Simulation summary

When AlGe₂O₅(OH) in Pmn2₁ is calculated with r2SCAN meta-GGA, the volume is 8.6 Å³/atom. We ran r2SCAN meta-GGA on EuBe₂Si₂O₇ in C2 and found that its density is 4.38 g/cm³, its energy above competing phases is 7 meV/atom and its cohesive energy is 6.34 eV/atom. When Sc₂RuAu in Fm-3m is calculated with r2SCAN meta-GGA, the bulk modulus is 137 GPa. When Mn₂ReTcO₆ in R3 is calculated with r2SCAN+U, the largest atomic moment is 4.12 μB, the magnetisation is 0.00 T and the lead of parallel spins over the best other order is -22 meV per magnetic atom. When IrIn₂ in Fddd is calculated with r2SCAN meta-GGA, the net magnetic moment is 0.00 μB/atom. We ran r2SCAN+U on Ac₂MnPdO₆ in P2₁/c and found that its largest atomic moment is 3.73 μB and its magnetisation is 0.00 T. When Sr₂CoAl₆ in Fm-3m is calculated with DFT (PBE), the density is 3.60 g/cm³, the cohesive energy is 3.40 eV/atom and the states at Fermi level is 0.42 per eV per atom. When CsSnI3 in R-3m is calculated with r2SCAN+rVV10, the volume is 46.0 Å³/atom. Measurements on CsSnI3 (Pnma) find a volume of 43.59 Å³/atom (300 K, diffraction). When CsVWCl7 in P42/mmc is calculated with r2SCAN+rVV10, the spin polarisation of a current along its best direction is 0.0 %, the largest altermagnetic splitting is 0.00 eV, the mean altermagnetic splitting is 0.000 eV and the lead of the best altermagnetic order over the best other is -6.8 meV per magnetic atom. When K₂MnF₆ in P6₃mc is calculated with r2SCAN+U, the density is 3.18 g/cm³ and the energy above competing phases is -62 meV/atom. As measured, it has a density of 3.1 g/cm³ (hexagonal, X-ray diffraction). We ran r2SCAN meta-GGA on MoB₂ in P6₃/mmc and found that its volume is 9.5 Å³/atom. When MoB2 (P6/mmm) is measured, the volume is 8.27 Å³/atom (diffraction). We ran vdW-DF-cx on Pb₂TiO₄ in Imm2 and found that its net magnetic moment is 0.00 μB/atom. We ran r2SCAN, initial state alone on Pt₂In₃ in P-3m1 (element: Pt) and found that its mean initial-state estimate of the Pt 4f7/2 binding energy is 71.15 eV and its range of the initial-state estimates of Pt 4f7/2 over the sites is 0.00 eV. When ramsdellite-type TiO₂ (no spin) is calculated with r2SCAN+U, the volume is 11.4 Å³/atom. Experiment gives TiO2 (Pnma) a volume of 11.43 Å³/atom (diffraction). We ran r2SCAN meta-GGA on Be₁₀Al₂C₅N₂ in P-3m1 and found that its volume is 7.5 Å³/atom. When NdInSb₂ in Cmcm is calculated with r2SCAN+rVV10, the formation energy is -0.76 eV/atom.